cubic AlPtMnNb (space group F-43m, #216) was studied in HSE06 hybrid DFT, where its density of electronic states g(E) within roughly 0.2 eV on either side of the Fermi level equals 0.636 states/eV per atom, its DOS spin polarization near E_F equals -74.90 % and its largest local magnetic moment (spin contribution) equals 3.990 Bohr magnetons. tetragonal ZnPd5Sb (space group P4/mmm, #123) was studied in DFT (PBEsol) (remark: doubtful), where its density of electronic states g(E) within roughly 0.2 eV on either side of the Fermi level equals 0.485 states/eV per atom. Within WC, cubic Zn2AgTi (space group Fm-3m, #225) is found to have a density of electronic states g(E) within roughly 0.2 eV on either side of the Fermi level of 0.624 states/eV per atom and a Fermi-surface average of v_F of 3.364 10⁵ m/s. Within r2SCAN+D3(BJ), rhombohedral Sc2GeAt2 (space group R-3m, #166) ((0001)-plane biaxial strain: -3%) is found to have a density of electronic states g(E) within roughly 0.2 eV on either side of the Fermi level of 0.154 states/eV per atom, a strain energy of 18.73 meV per atom and an average of the two in-plane principal stresses (tension taken as positive) of -3.327 GPa. Cd2Sn2ZnSe5 (space group R3m) was studied in LAK, where its density of electronic states g(E) within roughly 0.2 eV on either side of the Fermi level equals 0.060 states/eV per atom. Within HSE12s, hexagonal Ga2Ni4LuLa (space group P-6m2, #187) is found to have a density of electronic states g(E) within roughly 0.2 eV on either side of the Fermi level of 0.441 states/eV per atom, a Voigt–Reuss–Hill shear modulus of 36.39 GPa, a modulus of elasticity (Hill average) of 97.01 GPa, an elastic tensor component C11 of 181.3 GPa, an elastic tensor component C12 of 92.60 GPa and an elastic tensor component C13 of 56.00 GPa. Within AM05, SrAl2SnO6 (space group P4/mmm) is found to have a density of electronic states g(E) within roughly 0.2 eV on either side of the Fermi level of 0.272 states/eV per atom. Within rev-vdW-DF2, Ti2S2SeTe (space group Cm) is found to have a density of electronic states g(E) within roughly 0.2 eV on either side of the Fermi level of 0.350 states/eV per atom. hexagonal SrNa4CSe (space group P-6m2, #187) was studied in r2SCAN meta-GGA, where its density of electronic states g(E) within roughly 0.2 eV on either side of the Fermi level equals 0.187 states/eV per atom. tetragonal NiSmSi (space group I41md, #109) was studied in PBEsol+U, where its density of electronic states g(E) within roughly 0.2 eV on either side of the Fermi level equals 0.907 states/eV per atom, its DOS spin polarization near E_F equals 28.27 % and its largest local magnetic moment (spin contribution) equals 5.034 Bohr magnetons. tetragonal PdCo2Fe5 (space group I-4m2, #119) ((001)-plane biaxial strain: +1.5%) was studied in r2SCAN-L, where its density of electronic states g(E) within roughly 0.2 eV on either side of the Fermi level equals 0.818 states/eV per atom, its DOS spin polarization near E_F equals -69.41 % and its largest local magnetic moment (spin contribution) equals 2.772 Bohr magnetons. Within TM, cubic Au2MnCa (space group Fm-3m, #225) is found to have a density of electronic states g(E) within roughly 0.2 eV on either side of the Fermi level of 0.549 states/eV per atom, a Fermi-surface average of v_F of 6.912 10⁵ m/s, a DOS spin polarization near E_F of -33.95 % and a largest local magnetic moment (spin contribution) of 4.121 Bohr magnetons. Within rVV10, tetragonal PtCo2Fe4Mn (space group I4/mmm, #139) (at the lattice parameters of MnFe4Co2Ni) is found to have a density of electronic states g(E) within roughly 0.2 eV on either side of the Fermi level of 0.989 states/eV per atom, a DOS spin polarization near E_F of -34.11 %, a largest local magnetic moment (spin contribution) of 2.652 Bohr magnetons and an element-resolved orbital moment for the most magnetic element of 0.061 Bohr magnetons. Within DFT (PBEsol), tetragonal Mn2Ni5Sb (space group I4/mmm, #139) is found to have a density of electronic states g(E) within roughly 0.2 eV on either side of the Fermi level of 0.776 states/eV per atom, a Voigt–Reuss–Hill shear modulus of 89.56 GPa, a modulus of elasticity (Hill average) of 231.7 GPa, a largest local magnetic moment (spin contribution) of 2.933 Bohr magnetons, a Poisson's ratio (Voigt–Reuss–Hill average) of 0.294 and a polycrystalline longitudinal elastic wave velocity v_l of 5.753 km s⁻¹. Within DFT-LDA, YPd5Al4 (space group P4/mmm) (on the lattice of ScPd5Al4) (remark: doubtful) is found to have a density of electronic states g(E) within roughly 0.2 eV on either side of the Fermi level of 0.381 states/eV per atom. monoclinic Zr2Hf3N4 (space group C2/m, #12) (external pressure of 7.5 GPa) was studied in rev-vdW-DF2, where its density of electronic states g(E) within roughly 0.2 eV on either side of the Fermi level equals 0.357 states/eV per atom. Within DFT (PBEsol), hexagonal Ru2B3 (space group P63/mmc, #194) ((11-20)-plane biaxial strain: -1%) is found to have a density of electronic states g(E) within roughly 0.2 eV on either side of the Fermi level of 0.193 states/eV per atom, a strain energy of 4.176 meV per atom and an average of the two in-plane principal stresses (tension taken as positive) of -7.088 GPa. rhombohedral BiIn2Cu (space group R3m, #160) was studied in HSE06 hybrid DFT, where its density of electronic states g(E) within roughly 0.2 eV on either side of the Fermi level equals 0.361 states/eV per atom and its Fermi-surface average of v_F equals 10.22 10⁵ m/s. C11b Cr2Al (space group I4/mmm) (+2% uniaxial strain along [100], other dimensions held) was studied in HSE12, where its density of electronic states g(E) within roughly 0.2 eV on either side of the Fermi level equals 0.398 states/eV per atom and its Fermi-surface average of v_F equals 5.536 10⁵ m/s. CuAu-type IrNb (+2% [001] uniaxial strain, lateral dimensions fixed) was studied in DFT (PBEsol), where its density of electronic states g(E) within roughly 0.2 eV on either side of the Fermi level equals 0.876 states/eV per atom, its Fermi-surface average of v_F equals 6.025 10⁵ m/s and its tension-positive uniaxial stress equals 8.720 GPa. Within r2SCAN meta-GGA, Ti4N5 (space group I4/m) (+1.8% shear strain between [110] and [001]) is found to have a density of electronic states g(E) within roughly 0.2 eV on either side of the Fermi level of 0.230 states/eV per atom, a strain energy of 1.781 meV per atom and a shear component of the stress tensor of 3.077 GPa. Within SOGGA, tetragonal Ru3MnLa2As4 (space group P-4m2, #115) (at the lattice parameters of La2MnCo3As4) is found to have a density of electronic states g(E) within roughly 0.2 eV on either side of the Fermi level of 0.696 states/eV per atom, a DOS spin polarization near E_F of -13.61 % and a largest local magnetic moment (spin contribution) of 2.771 Bohr magnetons. PdZn (space group Pmmn) was studied in DFT (PBEsol), where its density of electronic states g(E) within roughly 0.2 eV on either side of the Fermi level equals 0.323 states/eV per atom, its Fermi-surface average of v_F equals 8.403 10⁵ m/s, its Voigt–Reuss–Hill shear modulus equals 33.54 GPa, its modulus of elasticity (Hill average) equals 93.63 GPa, its Poisson's ratio (Voigt–Reuss–Hill average) equals 0.396 and its polycrystalline longitudinal elastic wave velocity v_l equals 4.376 km s⁻¹. L10 iron platinum (external pressure of 2 GPa) was studied in r2SCAN meta-GGA, where its density of electronic states g(E) within roughly 0.2 eV on either side of the Fermi level equals 0.562 states/eV per atom, its Fermi-surface average of v_F equals 5.801 10⁵ m/s, its DOS spin polarization near E_F equals -54.58 % and its largest local magnetic moment (spin contribution) equals 3.338 Bohr magnetons. Measurements on FePt (P4/mmm) find an ordered moment of 2.8 μB (for Fe, by neutron diffraction, on a bulk sample). Within DFT (PBEsol), LaYAl2 (space group Amm2) is found to have a density of electronic states g(E) within roughly 0.2 eV on either side of the Fermi level of 1.046 states/eV per atom, a Fermi-surface average of v_F of 2.769 10⁵ m/s and a total-energy difference E − E_P4/mmm of 42.56 meV per atom. tetragonal NiSc2Li (space group P4/mmm, #123) (at the lattice parameters of MgSc2Ni) was studied in DFT (PBEsol), where its density of electronic states g(E) within roughly 0.2 eV on either side of the Fermi level equals 0.904 states/eV per atom and its Fermi-surface average of v_F equals 2.833 10⁵ m/s. rhombohedral Cu2MnTeO6 (space group R3, #146) was studied in DFT (PBEsol), where its density of electronic states g(E) within roughly 0.2 eV on either side of the Fermi level equals 0.554 states/eV per atom, its DOS spin polarization near E_F equals 40.58 % and its largest local magnetic moment (spin contribution) equals 2.916 Bohr magnetons. Within HSE06 hybrid DFT, cubic V3MgN (space group Pm-3m, #221) (at the lattice parameters of MgTi3N) is found to have a density of electronic states g(E) within roughly 0.2 eV on either side of the Fermi level of 0.214 states/eV per atom, a DOS spin polarization near E_F of -11.60 % and a largest local magnetic moment (spin contribution) of 1.773 Bohr magnetons. Within DFT-LDA, tetragonal GaNiCo2 (space group P4/mmm, #123) is found to have a density of electronic states g(E) within roughly 0.2 eV on either side of the Fermi level of 1.365 states/eV per atom, a Fermi-surface average of v_F of 1.688 10⁵ m/s, a DOS spin polarization near E_F of -66.31 % and a largest local magnetic moment (spin contribution) of 1.201 Bohr magnetons. Within DFT-LDA, cubic IrMoTaSc (space group F-43m, #216) is found to have a density of electronic states g(E) within roughly 0.2 eV on either side of the Fermi level of 0.971 states/eV per atom and a Fermi-surface average of v_F of 3.286 10⁵ m/s. Within DFT (PBEsol), B2 WMo (space group Pm-3m) is found to have a density of electronic states g(E) within roughly 0.2 eV on either side of the Fermi level of 0.519 states/eV per atom and a Fermi-surface average of v_F of 6.413 10⁵ m/s. Within MN15-L, HfZrNi4 (space group F-43m) is found to have a density of electronic states g(E) within roughly 0.2 eV on either side of the Fermi level of 0.874 states/eV per atom.